{"formula": "zinc-blende SnC(110)", "case": "8.9 Å film, hydrogen-capped", "xc": "DFT-LDA", "computed minimum direct energy gap [eV]": 1.853}
{"formula": "B1 HfC(110)", "case": "9.7 Å film", "xc": "PET-MAD-S 1.6 (machine-learned potential)", "surface energy γ [J m-2]": 3.7, "measured": "HfC (phase not stated): mean surface energy = 1.825 J/m² (1773 K, multiphase equilibrium)"}
{"formula": "GaAl2Bi3(010)", "sg": "Imm2", "case": "13.5 Å film", "xc": "DFT (PBEsol)", "remark": "doubtful: the gap is so narrow that the bands may be crossed or inverted", "computed minimum direct energy gap [eV]": 0.242}
{"formula": "TaSiC2", "sg": "P63mc", "case": "In substituting for Si, 1 in 8", "xc": "rSCAN", "remark": "doubtful: it includes the strain energy of another functional's geometry", "substitutional energy [eV]": 1.5}
{"formula": "MoSiC2", "sg": "P3m1", "case": "Fe substituting for Mo (site 2 of 2), 1 in 8", "xc": "DFT (PBEsol)", "electronic density of states near the Fermi level (within about 0.4 eV) [states/eV per atom]": 0.395}
{"formula": "Ge3Si7", "sg": "R3m", "case": "neutral Ge-on-Si antisite (site 2 of 7), 40-atom cell", "xc": "GFN1-xTB (tight binding)", "computed widest DOS gap near the Fermi level EF [eV]": 0.319, "computed HOMO-LUMO gap [eV]": 0.319, "measured": "Si0.70Ge0.30 (alloy, amorphous): optical gap = 1.5 eV (film, hydrogenated (a-Si1-xGex:H))"}
{"formula": "Rh2P", "sg": "Fm-3m", "case": "point defect Vac_P (q = 0), 24-atom cell", "xc": "DFT-LDA", "electronic density of states near the Fermi level (within about 0.4 eV) [states/eV per atom]": 0.629}
{"formula": "ordered InSe0.5S0.5", "case": "point defect Vac_In (q = 0) (next to 1 In and 3 S) in a sheet, 36-atom cell", "xc": "DFT (PBE)", "net spin magnetisation per cell [μ_B]": 1, "max. atomic spin moment ms [μ_B]": 0.109}
{"formula": "H-phase Ti2CS", "xc": "r2SCAN meta-GGA", "V/N [Å3/atom]": 12, "measured": "volume = 12.49 Å³/atom (diffraction)"}
{"formula": "demicheleite-(Cl) (BiSCl)", "xc": "PBE+D4", "computed widest DOS gap near the Fermi level EF [eV]": 1.749, "computed HOMO-LUMO gap [eV]": 1.749, "measured": "band gap = 1.89 eV (experimental value quoted from Springer Materials)"}
{"formula": "Ti3CN2(001)", "sg": "Immm", "case": "13.5 Å film", "xc": "PET-OMAD-S (machine-learned potential)", "surface energy γ [J m-2]": 2.8}
{"formula": "RbCd4As3", "sg": "R-3m", "xc": "r2SCAN meta-GGA", "electronic density of states near the Fermi level (within about 0.4 eV) [states/eV per atom]": 0.045}
{"formula": "baddeleyite (ZrO2)", "case": "point defect P_O (3-fold site), 1 in 16", "xc": "DFT (PBE)", "net spin magnetisation per cell [μ_B]": 0.999, "max. atomic spin moment ms [μ_B]": 0.309}
{"formula": "MoVS4", "case": "sheet", "xc": "r2SCAN meta-GGA", "computed electronic band gap [eV]": 0.0}
{"formula": "CuInP2Se6", "sg": "P-31c", "case": "two-dimensional crystal, 1 layer", "xc": "PBE+D3(BJ)", "valence band maximum below the vacuum level [eV]": 5.0}
{"formula": "RbYCdAs2", "sg": "Cmc21", "xc": "PET-MAD-S 1.6 (machine-learned potential)", "enthalpy of formation [eV/atom]": -0.9}
{"formula": "WMoSe3Te", "sg": "P2/m", "xc": "PBE+D3(BJ)", "V/N [Å3/atom]": 21}
{"formula": "ThRhGa", "sg": "P31m", "case": "point defect Ga_Rh (q = 0) (next to 3 Ga and 6 Th), 27-atom cell, from the pure elements", "xc": "DFT (PBEsol)", "ΔEf [eV]": 1.2}
{"formula": "EuGaAl2As", "sg": "P3m1", "case": "point defect Hg_Al (7-fold site), 1 in 12", "xc": "DFT (PBEsol)", "net spin magnetisation per cell [μ_B]": 41.32, "max. atomic spin moment ms [μ_B]": 6.665}
{"formula": "NbCrN", "sg": "P4/nmm", "case": "(100) surface, 7.6 Å film", "xc": "RPBE", "remark": "doubtful", "work function Φ [eV]": 3.4}
{"formula": "AgCl(10-10)", "sg": "P63mc", "case": "3.6 Å film", "xc": "DFT (PBE)", "CBM depth below vacuum [eV]": 3.7, "measured": "AgCl (Fm-3m): electron affinity = 3 eV"}
{"formula": "sillimanite (Al2SiO5)", "case": "point defect Ge_Si, 1 in 4", "xc": "DFT (PBEsol)", "remark": "doubtful: it includes the strain energy of another functional's geometry", "substitutional energy [eV]": 3.7}
{"formula": "Heusler ScCu2In", "sg": "Fm-3m", "case": "(110) surface, 11.2 Å film", "xc": "DFT (PBEsol)", "work function Φ [eV]": 4.1}
{"formula": "SnGeSi2O8", "sg": "Cmmm", "xc": "DFT (PBEsol)", "lattice parameter along the a axis [Å]": 6.146, "b-axis lattice constant [Å]": 6.300, "c [Å]": 5.754}